formula & space group & case & expt. & method & volume [Å³/atom] \\
\hline
Ti3Ru2Cu & P4/mmm & +1.6% uniaxial strain along [001] & - & PET-MAD-S 1.6 (machine-learned potential) & 14.6 \\
Sc2FeGa4Sn2 & I4/mmm & +0.75% biaxial strain in the (001) plane & - & r²SCAN & 19.1 \\
MnFe$_{5}$Ni$_{2}$ intermetallic & #47 & - & - & GGA-PBEsol & 11.2 \\
NiSn & C2/m & - & NiSn (P63/mmc): volume = 18.18 Å³/atom (diffraction) & HSE & 16.2 \\
Sn4CGe3 & P3m1 & - & - & GGA-PBEsol & 25.1 \\
CuAg6Sn2 & P-62m & - & - & SG4 & 17.8 \\
MgCd$_{2}$Sc$_{6}$Al$_{3}$ intermetallic & #12 & - & - & HSE & 20.7 \\
lanthanum gallium telluride La$_{2}$GaTe & #123 & - & - & PET-MAD-S 1.6 (machine-learned potential) & 32.7 \\
Co$_{5}$Au intermetallic & #65 & - & - & MACE-MPA-0 (machine-learned potential) & 12.2 \\
GeIrSi & #62 & - & - & r²SCAN & 15.5 \\
WAs2 & Pa-3 & - & - & GGA-PBEsol & 19.4 \\
strontium gold bismuth oxide Sr$_{2}$AuBiO$_{6}$ & #12 & - & - & GGA-PBEsol & 15.1 \\